At the GGA-PBEsol level, the (110) surface plane of Pt2CoFe (Pmmm) (4.4 Å film) shows a density of states within about 0.2 eV of the Fermi level of 1.087 states/eV per atom, a spin polarisation near the Fermi level of -52.55 % and a largest spin moment on one atom of 3.131 μB.
At the GGA-PBEsol level, Heusler Co2MnGe shows a density of states within about 0.2 eV of the Fermi level of 0.313 states/eV per atom, a mean Fermi velocity of 5.140 10⁵ m/s, a spin polarisation near the Fermi level of 96.85 % and a largest spin moment on one atom of 2.993 μB. In the lab, Co2MnGe (Fm-3m) shows an ordered moment of 3.25 μB (for Mn, XMCD).
At the GGA-PBE level, Pd2SrAs2 (I4/mmm) shows a density of states within about 0.2 eV of the Fermi level of 0.407 states/eV per atom.
According to r²SCAN, an atomically thin sheet of VZrHfTe6 (Cm) (1 layer) has a density of states within about 0.2 eV of the Fermi level of 0.343 states/eV per atom, a spin polarisation near the Fermi level of 49.00 % and a largest spin moment on one atom of 1.834 μB.
According to optB88-vdW, the (11-20) surface plane of PbGaIr2 (P-6m2) (3.9 Å film) has a density of states within about 0.2 eV of the Fermi level of 0.852 states/eV per atom.
According to RPBE, AuPd (P4/nmm) (remark: doubtful) has a density of states within about 0.2 eV of the Fermi level of 0.811 states/eV per atom.
According to GGA-PBE, the (001) surface plane of face-centered cubic cobalt (19.4 Å film) has a density of states within about 0.2 eV of the Fermi level of 1.181 states/eV per atom, a spin polarisation near the Fermi level of -75.39 % and a largest spin moment on one atom of 1.844 μB.
According to GGA-PBE, the (11-20) surface of CaMn2P2 (P-3m1) (5.6 Å film) has a density of states within about 0.2 eV of the Fermi level of 0.608 states/eV per atom, a spin polarisation near the Fermi level of -24.33 % and a largest spin moment on one atom of 2.776 μB.
At the GGA-PBE level, ZrTiN2 (R-3m) shows a density of states within about 0.2 eV of the Fermi level of 0.384 states/eV per atom.
At the WC level, the (010) surface plane of WHfO4 (Cmmm) (13.9 Å film) shows a density of states within about 0.2 eV of the Fermi level of 0.630 states/eV per atom.
At the GGA-PBE level, the (10-10) surface plane of SnAgNa2 (P63/mmc) (8.4 Å film) shows a density of states within about 0.2 eV of the Fermi level of 0.719 states/eV per atom.
At the GGA-PBE level, the (10-10) surface of NiCu2Al3 (P-3m1) (14.3 Å film) shows a density of states within about 0.2 eV of the Fermi level of 0.264 states/eV per atom.
According to GGA-PBE, a film with its surfaces parallel to the (0001) planes of ruthenium (Ru) (about 13 Å thick, with Pd for the outermost Ru) has a density of states within about 0.2 eV of the Fermi level of 1.034 states/eV per atom.
According to WC, a film with its surfaces parallel to the (100) planes of tin antimonide (SnSb) (about 15 Å thick, with Si for the outermost Sn) (remark: doubtful) has a density of states within about 0.2 eV of the Fermi level of 0.376 states/eV per atom.
According to r2SCAN+D3(BJ), an atomically thin sheet of yttrium monobromide (YBr) (P-3m1) (2 layers) has a density of states within about 0.2 eV of the Fermi level of 1.382 states/eV per atom.
At the LDA level, AgAu2 (Immm) shows a density of states within about 0.2 eV of the Fermi level of 0.275 states/eV per atom and a mean Fermi velocity of 11.59 10⁵ m/s.